First-principles data

Formula  Symmetry  Case  Functional  Remark  Result  measured
monoclinic Sc₄InBiO  P2₁/m  neutral vacant Sc site (site 3 of 3), 28-site supercell, all Δμ = 0 relative to the elemental phases  DFT-r2SCAN  -  formation enthalpy 0.75 eV  -
PdNi  -  (112̄0) slab, approximately 8 Å thick, with Fe on the outermost Pd sites  DFT-HSE06  -  magnetic moment 1.14 μB/atom  -
HfTaSSe3  Pm  -  DFT (LDA)  doubtful: it includes the strain energy of another functional's geometry  formation energy from the elements -1.14 eV atom⁻¹  -
tetragonal V₅Mo₃  P4/mmm  (110)-oriented surface, 8.5-Å-thick slab  r2SCAN+rVV10  -  D(E) averaged from about 0.2 eV below to about 0.2 eV above E_F 0.933 states/eV per atom  -
orthorhombic GeSiCSn  I2₁2₁2₁  substitutional Sb on the Sn site, 1/8 substitution  DFT-r2SCAN  -  cell parameter a 5.143 angstrom; b lattice parameter 5.373 angstrom; cell length c 10.41 angstrom; average distance from the dopant site to its 2 nearest neighbors 2.327 angstrom; volumetric strain based on volume per atom 0.286 %  -
tetragonal SrMg₆Al₂  P4/mmm  substitutional K on the Sr site, 1/4 substitution  DFT-r2SCAN  -  ΔE_sub 1.51 eV  -
tetragonal ordered Mg₀.₇₅Cd₀.₂₅Te  P4̄m2  substitutional Sb on the Te site (next to 2 Cd and 2 Mg), 1/16 substitution  DFT-r2SCAN  doubtful  ΔE_sub 2.16 eV  -
Sr2AgGe2  C2/m  -  DFT-PBEsol  -  D(E) averaged from about 0.4 eV below to about 0.4 eV above E_F 0.400 states/eV per atom  -
hexagonal RbTe  P6̄2m  neutral vacant Rb site (site 1 of 2), simulation box of 36 atoms  DFT-r2SCAN  doubtful: the moment doesn't fit the electron count, so bands are partly filled on this k-mesh  net spin magnetic moment per cell 0.541 μB; highest spin moment of any atom 0.060 μB  -
tetragonal Ba₂CuAuO₄  P4/mmm  neutral interstitial Cu, simulation box of 32 atoms  DFT-HSE06  doubtful  net spin magnetic moment per cell 3.018 μB  -
tetragonal Sc₃RuPd₂  P4/mmm  (110)-oriented surface, 9.1-Å-thick slab  r2SCAN-L  doubtful: it includes the strain energy of another functional's geometry  surface energy 1.50 J/m²  -
YGe  C2/c  neutral C interstitial, 32-atom cell  HISS  -  D(E) averaged from about 0.4 eV below to about 0.4 eV above E_F 0.438 states/eV per atom  -
trigonal LiCeCu₂P₂  P3̄m1  (112̄0)-oriented surface, 4.0-Å-thick slab  DFT-PBEsol  -  mean nearest-neighbor separation 2.414 angstrom; slab thickness between the outermost nuclei 3.053 angstrom; minimum interatomic distance 2.282 angstrom  -
orthorhombic Cs₂Li₄AsSb  Pmm2  substitutional Pb on the Li site (next to 1 As, 3 Li and 2 Sb), 1/16 substitution  rev-vdW-DF2  doubtful  net spin magnetic moment per cell 0.223 μB; highest spin moment of any atom 0.027 μB  -
trigonal ScAl₂Si₂  P3̄m1  (0001)-oriented surface, 6.2-Å-thick slab  EV93  -  D(E) averaged from about 0.2 eV below to about 0.2 eV above E_F 0.503 states/eV per atom  -
orthorhombic NiSbO₂  C222₁  -  DFT-r2SCAN  -  magnetic moment 0.26 μB/atom  -
monoclinic ScSeS  P2₁  -  DFT-PBEsol  -  formation energy from the elements -1.52 eV atom⁻¹  -
PtAg5  C2/m  -  DFT-r2SCAN  -  density ρ 12.05 g/cc; mean nearest-neighbor separation 2.854 angstrom; cell parameter a 9.555 angstrom; b lattice parameter 2.870 angstrom; cell length c 8.157 angstrom; β (conventional cell) 115.2 degrees  -
tetragonal NbPd₇  I4/mmm  (100)-oriented surface, 9.8-Å-thick slab  DFT-r2SCAN  -  WF 4.77 eV  -
CeH₂P₂O₆  -  substitutional La on the Ce site in a sheet, 1/4 substitution  DFT-r2SCAN  -  ΔE_sub 2.20 eV  -
Na2LiRhCl6  R3  neutral Rh interstitial, 30-atom cell, from the pure elements  optB88-vdW  doubtful: it includes the strain energy of another functional's geometry  formation enthalpy 2.50 eV  -
cubic YPb₃  Pm3̄m  -  DFT-r2SCAN  -  average volume per atom 28.7 Å3/atom  volume = 27.89 Å³/atom (diffraction)
NiTe  R3m  (11-20) surface, 15.5 Å film  r2SCAN+rVV10+SOC  -  D(E) averaged from about 0.2 eV below to about 0.2 eV above E_F 0.494 states/eV per atom  -
monoclinic In₆GaAs₅Sb₂  Cm  substitutional Al on the In site (site 1 of 6), 1/18 substitution  DFT-HSE06  -  computed energy gap between occupied and unoccupied states 0.000 eV  -